At the SevenNet-0+D3(BJ) (machine-learned potential) level, ordered Hf0.25Zr0.25Ti0.5O2 [C222] (remark: doubtful: the cell and its end members may not have kept one structure) shows an excess enthalpy over a mechanical mixture of I-4m2 HfTiO4 and I-4m2 ZrTiO4 of -0.073 meV/atom.
According to PET-OMat-S (machine-learned potential), Zr4Co4BiSb3 [P-43m] has a volume per atom of 19.2 Å³ per atom.
According to PBE, ordered Ta0.5Nb0.5WO4(010) surface [Cmm2] (t_film = 7.0 Å) has a density of states N(E) averaged over approximately EF ± 0.2 eV of 0.488 states/eV per atom.
At the PBEsol level, a neutral missing silicon atom (VSi) (site 1 of 4) in ordered Zr0.5Ti0.5Si2 [Amm2] (30-site supercell, all Δμ = 0 relative to the elemental phases) shows a ΔEf of 1.21 eV.
According to r2SCAN+rVV10, ordered Mg0.8Cd0.2S(100) surface [I-4m2] (t_film = 6.0 Å) has a valence band maximum below the vacuum level of 6.24 eV.
At the B3LYP level, ordered Sc0.25In0.25Al0.5N(11-20) surface [P3m1] (t_film = 5.0 Å) shows a valence band maximum below the vacuum level of 5.49 eV.
According to PBE, ordered Ta0.5Nb0.5P [Cm] has a computed bandgap energy of 0.00 eV.
According to PBEsol, TaNi3(100) surface [Pmmn] (t_film = 8.5 Å) has a workfunction of 4.70 eV.
According to PBE+D3(BJ), Sb substituting for Bi (site 1 of 2) in Bi3Se4 [R-3m] (1 in 12) (remark: doubtful) has a density of states N(E) averaged over approximately EF ± 0.4 eV of 0.338 states/eV per atom.
At the LAK level, a nanosheet of SnSb2Te4 [R-3m] (1L nanosheet) shows an E_vac − E_CBM of 4.01 eV.
According to PBE, GaAl5P6 [C222] has a unit-cell parameter a of 5.506 Å, a unit-cell parameter b of 16.52 Å and a unit-cell parameter c of 5.506 Å.
According to PBE+D3(BJ), Nb3MoS3Se2Te3 [Pm] has a density of states N(E) averaged over approximately EF ± 0.4 eV of 0.618 states/eV per atom and an excess enthalpy over a mechanical mixture of Pm Mo4S3Se2Te3 and Pm Nb4S3Se2Te3 of 14.10 meV/atom.
According to PBEsol, the (001) surface of AgCuSn [I4/mmm] (19.9 Å film) has a workfunction of 4.57 eV.
According to rev-vdW-DF2, P substituting for Se (site 5 of 5) in Ge8S2Se5Te [Pm] (10% P) has a unit-cell parameter a of 8.747 Å, a unit-cell parameter b of 3.838 Å, a unit-cell parameter c of 10.96 Å, a ⟨d⟩ from the doped site to its 3 NNs of 2.448 Å and a relative change in mean atomic volume of -1.955 %.
According to PBE, substitutional zinc on the platinum site (ZnPt) in CoPtAl2 [P4/mmm] (site fraction 1/8) has a density of states N(E) averaged over approximately EF ± 0.4 eV of 0.379 states/eV per atom, a DOS spin polarization near EF of 2.20 %, a net magnetic moment of the simulation cell (spin only) of 6.259 μ_B and a maximum local spin moment of 0.833 μ_B.
According to PBE, the (100) surface of Sc5AlN6 [C2/m] (13.4 Å film) has a surface energy γ of 1.05 J m-2.
At the PBEsol level, the (10-10) surface of CrMn3Te4 [P-3m1] (7.1 Å film) (remark: not the ground state; doubtful) shows a net spin moment of 1.91 μ_B/atom.
At the AM05 level, ScTiN2(010) surface [Pmmn] (t_film = 6.6 Å) shows a workfunction of 2.75 eV.
At the r2SCAN level, a neutral Al vacancy in MgCuAl2 [Cmcm] (32-atom cell) shows an average outward relaxation of the first-neighbor shell around the defect of -0.028 Å and a largest host-atom relaxation distance of 0.168 Å.
At the AM05 level, Cr2CO(11-20) surface [P-6m2] (t_film = 5.4 Å) (remark: doubtful) shows a workfunction of 4.42 eV.
According to WC, a nanosheet of PbS has a valence band maximum below the vacuum level of 4.28 eV.
At the r2SCAN level, a neutral Cu vacancy in Li4AgCuBi2 [R3m] (32-atom cell, from the pure elements) (remark: doubtful) shows a ΔEf of -0.51 eV.
At the PBE level, neutral hydrogen in an interstitial position (H_i) in LaGaSc2O6 [R3] (supercell size: 40 atoms) shows a maximum local spin moment of 0.123 μ_B.
At the PBE level, the (110) surface of argutite (GeO2) (t_film = 9.4 Å) shows a valence band maximum below the vacuum level of 7.60 eV.
According to PBEsol, a neutral missing titanium atom (VTi) in delta-TiH2 [Fm-3m] (48-site supercell, μ_H at the H-rich limit) has a ΔEf of 0.78 eV.
According to PBE, Ta2WMo2 [Fmmm] has a density of states N(E) averaged over approximately EF ± 0.2 eV of 0.538 states/eV per atom.
According to PBE, a neutral niobium-on-aluminum antisite (NbAl) in Nb2AlC MAX phase (supercell size: 32 atoms) has a density of states N(E) averaged over approximately EF ± 0.4 eV of 0.433 states/eV per atom.
At the PBE level, CdO [Fm-3m] shows a volume per atom of 13.7 Å³ per atom. Measurements on CdO (Fm-3m) find a volume of 12.95 Å³/atom (diffraction).
According to LDA, Sn2Ge3Si3 [Pm] has a density of states N(E) averaged over approximately EF ± 0.4 eV of 0.105 states/eV per atom.
At the PBE+D3 level, ordered Al2Mg0.5Zn0.5O4 [F-43m] (remark: doubtful) shows a hole effective mass (harmonic mean over directions) of 1.047 mₑ.
At the PET-OMat-S (machine-learned potential) level, substitutional silicon on the carbon site (SiC) in Zr2CN [R-3m] (site fraction 1/8) shows a substitutional energy of 3.03 eV.
At the PBEsol level, neutral lithium in an interstitial position (Li_i) in CuAlTe2 [R3m] (supercell size: 28 atoms) shows a largest host-atom relaxation distance of 0.065 Å.